Compound & Space group & Method & Shear modulus [GPa] & Young's modulus [GPa] & Poisson ratio & Density [g/cm³] & Hydrostatic bulk modulus [GPa] & Universal anisotropy index & measured \\
\hline
NdGa2 & P6/mmm & r2SCAN meta-GGA & 62.3 & 148 & 0.18 & 6.99 & 76.0 & 0.14 & - \\
Ta$_2$CrFe intermetallic & Fm-3m, cubic & r2SCAN meta-GGA & 111 & 287 & 0.29 & 13.7 & 232 & 0.48 & - \\
BiSb$_3$Te$_6$ & P2$_1$/m, monoclinic & r2SCAN+rVV10 & 7.5 & 20.4 & 0.36 & 6.41 & 22.2 & 16 & BiSb3Te6 (alloy, R-3m): Young's modulus 52 GPa (ultrasonic pulse-echo); Bi0.5Sb1.5Te3 (alloy, R-3m): shear modulus 21.1 GPa (initial sample before powdering, 4 mass% excess Te, ultrasonic), Poisson's ratio 0.292 (initial sample before powdering, 4 mass% excess Te, ultrasonic), bulk modulus 43.7 GPa (initial sample before powdering, 4 mass% excess Te, ultrasonic) \\
Ca$_2$Au$_3$Ga$_4$Sn intermetallic & P-4m2, tetragonal & r2SCAN meta-GGA & 21.8 & 59.7 & 0.37 & 8.50 & 76.2 & 0.21 & - \\
TiTa$_5$W$_2$ intermetallic & I4/mmm, tetragonal & r2SCAN meta-GGA & 54.7 & 151 & 0.38 & 15.8 & 208 & 0.05 & - \\
LaRhAl4Si2 & P4/mmm & r2SCAN meta-GGA & 57.3 & 146 & 0.27 & 4.64 & 106 & 0.30 & - \\
Sr$_2$IrCu intermetallic & R3m, rhombohedral & r2SCAN+rVV10 & 13.3 & 35.0 & 0.32 & 5.87 & 27.8 & 5.5 & - \\
zirconium tantalum selenide Zr$_3$TaSe$_8$ & R-3m, rhombohedral & r2SCAN+rVV10 & 19.9 & 50.5 & 0.27 & 5.98 & 31.0 & 6.4 & - \\
Mg2MnTiN4 & P2/m & r2SCAN meta-GGA & 171 & 407 & 0.19 & 4.57 & 215 & 0.08 & - \\
ZrAuAl intermetallic & P6$_3$mc, hexagonal & r2SCAN meta-GGA & 73.2 & 184 & 0.26 & 9.30 & 124 & 0.13 & - \\
MgZr3As4 & Cmmm & r2SCAN meta-GGA & 61.6 & 155 & 0.26 & 6.07 & 107 & 0.85 & - \\
Pt2InTe3 & P-3m1 & r2SCAN+rVV10 & 28.9 & 73.9 & 0.28 & 9.91 & 52.3 & 1.5 & - \\
Cu$_3$P$_2$O$_8$ & R3, rhombohedral & r2SCAN meta-GGA & 33.7 & 86.0 & 0.28 & 4.11 & 63.8 & 0.24 & - \\
Sc(OH)Br$_2$·5H$_2$O & P-1, triclinic & r2SCAN+rVV10 & 8.5 & 22.7 & 0.33 & 2.30 & 18.7 & 2.2 & - \\
D019 SnFe$_3$ & P6$_3$/mmc, hexagonal & r2SCAN meta-GGA & 51.3 & 134 & 0.31 & 8.38 & 114 & 0.30 & - \\
LaPdAuSn intermetallic & P-3m1, trigonal & r2SCAN meta-GGA & 25.7 & 70.2 & 0.37 & 10 & 83.6 & 0.80 & - \\
BiPO$_4$ & P2$_1$/m, monoclinic & r2SCAN meta-GGA & 36.6 & 91.6 & 0.25 & 6.20 & 54.9 & 2.6 & density 6.323 g/cm³; BiPO4 (monazite-type monoclinic (phase II), P21/c): bulk modulus 101 GPa (300 K, high-pressure powder XRD) \\
YNiGaAl$_3$ intermetallic & Cmcm, orthorhombic & r2SCAN meta-GGA & 60.7 & 151 & 0.24 & 4.87 & 97.0 & 0.33 & - \\
Sc$_4$As$_2$TeSe & P2/m, monoclinic & r2SCAN meta-GGA & 54.2 & 133 & 0.23 & 5.11 & 82.3 & 0.46 & - \\
Ti$_5$FeCo$_4$ intermetallic & P4/mmm, tetragonal & r2SCAN meta-GGA & 89.1 & 224 & 0.26 & 6.62 & 152 & 0.00 & - \\
manganese ruthenium nitride Mn$_2$RuN & R3m, rhombohedral & r2SCAN meta-GGA & 109 & 269 & 0.23 & 8.34 & 168 & 0.08 & - \\
Ba$_8$AgAu$_5$ intermetallic & I-4, tetragonal & r2SCAN meta-GGA & 6.1 & 16.7 & 0.38 & 6.99 & 23.4 & 4.0 & - \\
TmFe4Si2 & No. 58 & r2SCAN meta-GGA & 77.2 & 197 & 0.27 & 7.64 & 143 & 0.71 & - \\
NH4In(C2O4)2·2H2O & P6222 & r2SCAN+rVV10 & 10.1 & 28.1 & 0.40 & 2.17 & 45.4 & 0.18 & - \\